Calculations on 1T-Se2Sn with PBE+D3(BJ) yield a lattice constant a of 3.847 Å and a lattice constant c of 5.976 Å. In the lab, it shows a = 3.808, c = 6.129 Å (powder X-ray diffraction).